Calculated properties

Formula	Symmetry	Method	Compression modulus [GPa]	experimental value
MoB₂	#194	r²SCAN+rVV10	297	MoB2 (R-3m): bulk modulus 314 GPa (powder, synchrotron XRD in diamond anvil cell to 24.1 GPa)
VTi₂O₅	#63	r2SCAN	191	-